First-principles data

r²SCAN predicts that Co2ZnSi in Fm-3m has a states at the Fermi level of 0.30 per eV per atom.
r2SCAN+rVV10 gives Hf$_{3}$TeCl$_{7}$ in Cm a field gradient Vzz (Te) of -7.74 ×10²¹ V/m² and a field gradient's asymmetry (Te) of 0.70.
r²SCAN predicts that MgBa$_{2}$Sb$_{2}$ in Cmc2$_{1}$ has a r2SCAN gap without the coupling of 1.01 eV.
GW (G₀W₀@r2SCAN) gives CoSi3P3 in P21 a calculated least direct gap of 1.81 eV, a quasiparticle weight at valence top of 0.71 and a quasiparticle weight at conduction bottom of 0.75. As measured, it has a smallest direct gap of 1.63 eV (powder, diffuse reflectance).
r2SCAN+U predicts that Sr3Fe2(SeO3)6 in R-3c has a magnetic moment of 0.0 μB per atom.
r²SCAN gives AlPd$_{4}$Sc$_{5}$ in P4/mmm a resistivity times mean free path along worst axis of 16.0 ×10⁻¹⁶ Ω m².
r²SCAN gives Zr$_{2}$BaNaF$_{11}$ in I4$_{1}$/a a hole mass (in the ab plane) of 23 m_e and a hole mass (along c) of 19 m_e.
r²SCAN gives In$_{3}$ZnBa in I4mm a permittivity at 633 nm (ε1) of -2.1 and a permittivity at 633 nm (ε2) of 22.
r²SCAN predicts that Sc4GaTe3 in P2/c has a nearest neighbours (Sc–Ga) of 2.68 Å and a nearest neighbours (Sc–Te) of 2.90 Å.
r²SCAN predicts that Zn$_{4}$IrCa in Pmma has a states at Fermi level with spin-orbit coupling of 0.37 per eV per atom and a cohesive energy with spin-orbit coupling of 2.68 eV/atom.
r2SCAN+rVV10 gives ordered Cs$_{0.75}$K$_{0.25}$S in Immm a quadrupole coupling size (S) of 46.3 MHz and a highest NQR line (S) of 23.2 MHz.
r2SCAN shifted to the HSE06 gap gives UPaCsO$_{6}$ in Imma an onset of direct absorption at 1 per μm of 4.38 eV, a calculated onset above band gap of 0.52 eV, an onset of direct absorption at 10 per μm of 4.59 eV, a direct absorption at 589 nm of 0.00 per μm and an efficiency of an ideal solar cell 0.5 μm thick by direct absorption of 0.0 %.